Calculated properties

[DFT (LDA)] tetragonal AuYO2 (P4mm) (remark: doubtful: it includes the strain energy of another functional's geometry): formation energy from the elements = -1.7 eV per atom
[revPBE+D3(BJ)] rhombohedral ordered Ga0.5Al0.5P (R3m), at 3 GPa: harmonic average of the effective mass of holes over crystal directions = 0.285 m₀
[DFT-r2SCAN] Cr2Tl (I4/mmm), +1% uniaxial strain along [001]: wavenumber of the lowest-lying optical phonon at the Brillouin zone centre (negative if imaginary) = 121.2 1/cm
[DFT-r2SCAN] LiBiO3 (R-3c): mean atomic volume = 12 A^3/atom
[rev-vdW-DF2] hexagonal InScSbI (P-6m2): density ρ = 5.411 g/cm^3, ⟨dNN⟩ = 2.931 Å, cell parameter a = 3.754 Å, c-axis lattice parameter = 20.54 Å, average distance from the Sb site to its 4 nearest neighbors = 2.900 Å
[DFT (LDA)] rhombohedral SrFe2HfO6 (R32), on the lattice of SrAl2HfO6: net magnetic moment μ = 0.6 μ_B/atom
[DFT-PBE] trigonal Gd2O3 (P-3m1), on the lattice of La2O3: ⟨dNN⟩ = 2.441 Å, average distance from the Gd site to its 7 nearest neighbors = 2.541 Å
[PET-OMat-S+D3(BJ) (machine-learned potential)] tetragonal PbTiO3, -0.8% uniaxial strain along [110]: wavenumber of the lowest-lying optical phonon at the Brillouin zone centre (negative if imaginary) = 97.43 1/cm
[WC] purple gold (AuAl2): compression modulus = 109 GPa
[PET-OMat-S (machine-learned potential)] HfWNb2N4 (P2/m): compression modulus = 288 GPa
[DFT (LDA)] zinc-blende TiC (F-43m): G_VRH = 32.74 GPa, VRH Young's modulus = 92.64 GPa, elastic tensor component C11 = 200.6 GPa, elastic tensor component C12 = 171.6 GPa, elastic tensor component C44 = 55.98 GPa; vs experiment: TiC (Fm-3m): shear modulus = 188 GPa (isotropic average), Young's modulus = 450 GPa
[DFT-PBE] cubic ordered Mn3Al0.5Ga0.5C (Fm-3m), -0.8% uniaxial strain along [111]: net magnetic moment μ = 0.8 μ_B/atom
[rSCAN] Hf3AlC2 MAX phase (P63/mmc): calculated energy gap = 0.0 eV
[DFT (LDA)] Ga2AlAs3 (Imm2), -1% biaxial strain in the (001) plane: mean atomic volume = 22 A^3/atom
[DFT (LDA)] orthorhombic ordered Ge0.375Si0.625 (Amm2), -0.8% uniaxial strain along [010] (remark: without LO-TO splitting): ω_max(Γ) = 483 1/cm
[DFT (LDA)] cubic V2GaO4 (Fd-3m): mean atomic volume = 10 A^3/atom